Calculated properties

Ca2LaTaO6 (Pmm2) by SevenNet-0 (machine-learned potential) -> lowest optical phonon at the zone centre (negative if imaginary) -144.6 cm⁻¹
Ge2Si (No. 6) by GGA-PBE -> formation energy 0.03 eV/atom
SnTiBa2O6 (No. 25), +1.5% strain applied along the [001] axis by rigid-ion Morse (force field) (remark: doubtful) -> volume 13.5 Å³/atom
orthorhombic lithium indium diselenide, -3% biaxial (010) strain at constant perpendicular cell length by PBEsol+D3 -> hole mass (harmonic mean over directions) 0.457 m_e
GeSiO4 (P21), -0.8% biaxial strain in the (001) plane by revPBE+D3(BJ) -> electron effective mass 0.64 m_e
Bi2Te3 (bismuth telluride), 2D sheet by HSE06@PBE -> calculated smallest direct gap 1.782 eV
Y5AlAs6 (P-6m2) by PET-MAD-S 1.6+D3(BJ) (machine-learned potential) -> formation energy -1.31 eV/atom
Sn3Si5 (No. 215) by MACE-MPA-0 (machine-learned potential) -> volume 25.7 Å³/atom
ZnMn9Mg2O16 (No. 5) by r²SCAN -> largest spin moment on one atom 4.420 μB
Cr2SeTe (No. 99), +0.8% strain applied along the [100] axis by GGA-PBEsol -> density of states within about 0.2 eV of the Fermi level 0.751 states/eV per atom, mean Fermi velocity 2.303 10⁵ m/s, spin polarisation near the Fermi level 62.60 %, largest spin moment on one atom 0.391 μB
HgPb3Se4 (No. 166) by GFN1-xTB (tight binding) (remark: doubtful: the cell is unstable against strain in DFT) -> bulk modulus 88 GPa
PbSi2C2Sn (P3m1), on the lattice of TiSi2C2Sn by GGA-PBE -> density of states within about 0.2 eV of the Fermi level 0.268 states/eV per atom
Sn2AlLiO6 (No. 25) by LAK (remark: doubtful: it includes the strain energy of another functional's geometry) -> formation energy -2.04 eV/atom
Pb2ZrTiO6 (P4mm), -2% biaxial strain in the (001) plane by SevenNet-l3i5+D3(BJ) (machine-learned potential) -> volume 13.8 Å³/atom
Fe5B2P (No. 140), +3% (001) biaxial strain by GGA-PBEsol -> volume 9.5 Å³/atom [measured: unstrained Fe5B2P (I4/mcm): volume = 9.70 Å³/atom (diffraction)]
CuPt-ordered In2PAs (No. 160), -2% (0001) biaxial strain by PET-OMat-S (machine-learned potential) -> volume 27.2 Å³/atom
InGaAl2O6 (R3) by HSE06@PBE -> calculated band gap 4.63 eV
Ni2ErB2C (No. 139) by GGA-PBEsol -> magnetic moment 0.42 μB/atom [measured: saturation moment per atom = 0.055 μB (weak ferromagnetic component, superconducting state)]
VScSi2 (No. 31) by rSCAN (remark: doubtful: it includes the strain energy of another functional's geometry) -> formation energy -0.63 eV/atom
In4TeSeS2 (No. 156), -1.5% (0001) biaxial strain by MACE-MPA-0+D3(BJ) (machine-learned potential) -> volume 29.2 Å³/atom
ZrO2 (zirconia) (No. 29), +1% (100) biaxial strain by GGA-PBE (remark: without LO-TO splitting) -> highest zone-center phonon 685 cm-1 [measured: unstrained ZrO2 (monoclinic, P21/c): highest zone-centre phonon = 753 cm⁻¹ (powder, Raman spectroscopy)]
GeS, sheet, +2.4% biaxial strain in its plane by WC -> electron effective mass 0.22 m_e
SrSi2-type barium disilicide by GGA-PBE -> lowest optical phonon at the zone centre (negative if imaginary) 54.22 cm⁻¹
2H-tungsten diselenide, +0.8% (0001) biaxial strain by DFT-LDA -> volume 19.7 Å³/atom [measured: unstrained WSe2 (P63/mmc): volume = 20.15 Å³/atom (diffraction)]
Zn8Ni4Y (No. 139) by GGA-PBE -> volume 14.2 Å³/atom
Ga2ScYO6 (No. 164), +3% (10-10) biaxial strain by GGA-PBEsol -> calculated band gap 2.41 eV
SnO2 (R32) by GGA-PBE (remark: without LO-TO splitting) -> highest zone-center phonon 811 cm-1 [measured: SnO2 (rutile, P42/mnm): highest zone-centre phonon = 782 cm⁻¹ (single crystal, B2g, Raman active)]
Ni4CoRu3 (No. 10) by SevenNet-l3i5 (machine-learned potential) -> formation energy 0.13 eV/atom
C15 Co2Hf, +1% strain applied along the [001] axis by PET-OMat-S (machine-learned potential) -> energy relative to the unstrained cell 0.661 meV/atom, uniaxial stress, positive in tension 1.584 GPa
NaSnP (P4/nmm) by GGA-PBEsol (remark: without LO-TO splitting) -> highest zone-center phonon 239 cm-1
rock-salt LiCl (Fm-3m) by PET-OMAD-S (machine-learned potential) (remark: without LO-TO splitting) -> highest zone-center phonon 198 cm-1 [measured: LiCl (Fm-3m): highest zone-centre phonon = 201 cm⁻¹ (film, far-infrared transmission)]
InGa3P4 (Cm), +3.6% biaxial strain in the (100) plane, other dimensions held by HSE06@PBE -> calculated band gap 1.39 eV